DFT results

Within PBEsol, a two-dimensional structure of platinum(IV) selenide (-1.5% in-plane biaxial strain) (remark: without LO-TO splitting) is found to have a highest-frequency Γ mode without LO–TO splitting of 232 cm⁻¹.

rhombohedral ordered Ta$_{0.5}$Nb$_{0.5}$C (No. 166) (+2.25% [0001] uniaxial strain) was studied in PBEsol (remark: without LO-TO splitting), where its highest-frequency Γ mode without LO–TO splitting equals 658 cm⁻¹.

Within LDA, orthorhombic ordered W$_{0.25}$Mo$_{0.75}$Te$_{2}$ (No. 25) (+1.5% shear, axes [010] and [001]) is found to have a strain energy of 0.486 meV per atom and a shear stress τ of 0.417 GPa.

hexagonal ordered Hg$_{0.5}$Mg$_{0.5}$Se (No. 186) was studied in PBE+D3(BJ) (remark: doubtful: it includes the strain energy of another functional's geometry), where its formation enthalpy equals -0.7 eV/atom.

Within PBE, monoclinic NaY$_{2}$ScS$_{4}$ (No. 12) (+3% [010] uniaxial strain) is found to have an average volume per atom of 21 Å3/atom.

tetragonal Rb$_{2}$MgZnF$_{6}$ (No. 123) was studied in PBEsol, where its formation enthalpy equals -2.9 eV/atom.

Experimentally, Cu3TeS3Cl (R3m) has a volume of 20.34 Å³/atom (293 K, diffraction). Within PET-OMat-S (machine-learned potential), rhombohedral Cu$_{3}$TeS$_{3}$Cl (No. 160) is found to have an average volume per atom of 20 Å3/atom.

triclinic NaTl$_{2}$CoF$_{6}$ (No. 2) was studied in PBE+U, where its highest spin moment of any atom equals 3.250 μB.

Within PBE, hexagonal La$_{2}$Mn$_{2}$I (No. 187) is found to have a formation enthalpy of -0.4 eV/atom.

orthorhombic ordered W$_{0.5}$Mo$_{0.5}$N (No. 25) (-0.5% (010) biaxial strain) was studied in PBE, where its average DOS within approximately ±0.2 eV of the Fermi level equals 0.498 states/eV per atom, its mean magnitude of the group velocity on the Fermi surface equals 5.742 10⁵ m/s, its strain energy equals 1.008 meV per atom and its ⟨σ$_{∥}$⟩ (tension positive) equals -3.219 GPa.

rhombohedral TaMnB$_{4}$ (No. 160) (-2% (0001) biaxial strain) was studied in PBEsol, where its average volume per atom equals 8 Å3/atom.

CoNiSi4 (C2/m) (-1.5% biaxial strain in the (001) plane) was studied in SevenNet-l3i5 (machine-learned potential), where its strain energy equals 2.660 meV per atom and its ⟨σ$_{∥}$⟩ (tension positive) equals -2.150 GPa.

Experiment gives unstrained FeCr2S4 (normal spinel, Fd-3m) a saturation moment per atom of 0.2686 μB (single crystal, 4.2 K, SQUID magnetometry). Within HSE06, cubic iron thiochromite (No. 227) (+1.2% [110] uniaxial strain) is found to have a total magnetic moment per atom of 0.3 μB per atom.

monoclinic CrCoNi$_{2}$B$_{4}$ (No. 6) was studied in PBEsol, where its average volume per atom equals 8 Å3/atom.

In experiments on CaMoO4 (I41/a), the band gap is 3.79 eV (tetragonal scheelite, powder, UV-vis diffuse reflectance). scheelite-type calcium molybdenum oxide was studied in PBE, where its computed E$_{g}$ equals 3.3 eV.

A sheet of PbHgBr4 was studied in PET-OMat-S (machine-learned potential), where its formation enthalpy equals -0.8 eV/atom.

Within HSE06, monoclinic Sc$_{4}$Ga$_{3}$BN$_{8}$ (No. 6) is found to have a computed min. direct gap of 3.258 eV.

As measured, unstrained Cu3PS4 (Pmn21) has a volume of 17.52 Å³/atom (diffraction). Within PET-OMAD-S (machine-learned potential), monoclinic copper(I) tetrathiophosphate (No. 6) (-1.6% (001) biaxial strain) is found to have an average volume per atom of 17 Å3/atom.

Experiment gives unstrained Rb2PbO3 (Cmc21) a volume of 20.34 Å³/atom (diffraction). Within PBE, orthorhombic Rb$_{2}$PbO$_{3}$ (No. 36) (-1% (001) biaxial strain) is found to have an average volume per atom of 21 Å3/atom.

Within LDA, Al6Se7 (P21/m) (remark: doubtful: it includes the strain energy of another functional's geometry) is found to have a formation enthalpy of -0.7 eV/atom.

orthorhombic Fe$_{2}$Co$_{2}$PdNi$_{3}$ (No. 25) was studied in PET-OMat-S (machine-learned potential), where its lowest optical-branch frequency at the BZ center (negative for an imaginary mode) equals 135.3 cm⁻¹.

RbCoInF6 (Imma) was studied in PBE+U, where its highest spin moment of any atom equals 2.790 μB.

ScInN2 (C2/m) (-2.25% biaxial strain in the (001) plane) was studied in PBEsol, where its maximum first-shell Sc–neighbour separation r$_{max}$ equals 2.308 angstrom and its out-of-plane strain normal to (001) equals 1.887 %.

Within PET-MAD-S 1.6 (machine-learned potential), orthorhombic Ag$_{5}$CdSn$_{2}$ (No. 25) is found to have an average volume per atom of 19 Å3/atom.